Compound	Symmetry	Case	Theory	Remark	Result	expt.
NiCo2Ti3	C2/c	ε_[001] = -2.25%, uniaxial	r²SCAN	-	maximum distance from Ni to its first-shell neighbors 2.959 Å; mean lateral strain ε_lat 0.779 %	-
HfCs2F4Cl2	C2/m	-	TM	doubtful: it relaxed to a cell whose proportions differ from the given one's by over 8%	heat of formation -3.1 eV atom⁻¹	-
NiCo2Mo3Si3	P3m1	ε_[1-100] = +2%, uniaxial	HISS	-	cell volume per atom 14 Å³/atom	-
HfYNO2	I2_12_12_1	-	r²SCAN	-	cell volume per atom 13 Å³/atom	-
NbTi3C2N2	R-3m	at a pressure of 12 GPa	r²SCAN	-	cell length a 3.021 Å; length of lattice vector c 29.61 Å; density 6.140 g/cm³; average nearest-neighbor distance 2.118 Å; minimum distance from Ti to its nearest neighbors 2.108 Å; maximum distance from Ti to its first-shell neighbors 2.143 Å	-
As2Ir2O7	Fd-3m	-	r²SCAN	-	near-Fermi-level density of states (DOS, window half-width ≈ 0.4 eV) 0.322 states/eV per atom	-
Fe6HfGe6	P6/mmm	-	BLYP	-	magnetic moment per atom 0.7 μB/atom	-
Nb3TaAsP3	Cm	ε_biax = -4.5% in the (001) plane	PET-MAD-S 1.6 (machine-learned potential)	-	cell volume per atom 15 Å³/atom	-
Ag3CrTe4	P-43m	-	r²SCAN	doubtful: it includes the strain energy of another functional's geometry	heat of formation -0.1 eV atom⁻¹	-
Co	P4132	-4.5% biaxial strain in the (110) plane, other dimensions held	GGA-PBEsol	-	near-Fermi-level density of states (DOS, window half-width ≈ 0.4 eV) 1.037 states/eV per atom; spin polarisation in the vicinity of the Fermi level -46.61 %; highest spin moment of any atom 1.657 μB; avg. in-plane stress (+ = tension) -32.15 GPa	unstrained Co (P63/mmc): ordered moment 1.72 μB (for Co, 0 K, neutron diffraction)
Cu2MgSiSe4	Pmn2_1	-	MN12-SX	-	theoretical band gap 2.2 eV	-
TiPt4Te10	C2/m	at 3 GPa	r²SCAN+D3(BJ)	-	cell length a 22.47 Å; cell parameter along the b axis 3.969 Å; length of lattice vector c 8.685 Å; density 9.607 g/cm³; average nearest-neighbor distance 2.685 Å; avg. NN distance at the Ti site (6 neighbors) 2.733 Å	-
NiAs-type NbS	P6_3/mmc	ε_[1-100] = +3%, uniaxial	GGA-PBEsol	-	cell volume per atom 15 Å³/atom	unstrained NbS (P63/mmc): volume 15.42 Å³/atom (diffraction)
C18H14O2S2	P-1	-	GW (G0W0@r²SCAN)	-	theoretical band gap 2.3 eV	-
MoS2	P-6m2	-	DFT-LDA	-	cell volume per atom 18 Å³/atom	MoS2 (R3m): volume 17.73 Å³/atom (diffraction)
Ti3MoSi4	Pm	-	GGA-PBEsol	-	heat of formation -0.7 eV atom⁻¹	-
SnPt6Sr2	C2/m	-	r²SCAN	-	near-Fermi-level density of states (DOS, window half-width ≈ 0.2 eV) 0.359 states/eV per atom	-
Zn3Pt5	R-3m	-	MACE-MPA-0 (machine-learned potential)	-	heat of formation -0.4 eV atom⁻¹	-
FeSeO	P2_1/c	-	HSE	-	cell length a 5.334 Å; cell parameter along the b axis 5.237 Å; length of lattice vector c 5.351 Å; density 6.894 g/cm³; average nearest-neighbor distance 1.909 Å; ∠(a, c) of the conventional cell 103.6 deg	-
Al2In2BP5	Cm	-	PET-MAD-S 1.6 (machine-learned potential)	-	heat of formation -0.4 eV atom⁻¹	-
BeCu2I4	I-42m	-	MACE-MPA-0+D3(BJ) (machine-learned potential)	-	shear modulus (VRH average) 13.10 GPa; aggregate Young's modulus Y (VRH) 33.82 GPa; elastic constant C11 39.35 GPa; elastic constant C12 18.24 GPa; elastic constant C13 22.83 GPa; elastic constant C33 35.68 GPa	-
chalcopyrite InLiS2	I-42d	-	r²SCAN	-	directionally averaged hole effective mass (harmonic mean) 0.708 m_0	-
Al7PSb6	I-4m2	-	HSE	-	bulk elastic modulus 60 GPa	-
Nb2NiO6	P4_2/mnm	-	HSE	-	density 5.591 g/cm³; average nearest-neighbor distance 1.978 Å; cell length a 4.726 Å; length of lattice vector c 9.055 Å; avg. NN distance at the Ni site (6 neighbors) 2.083 Å	-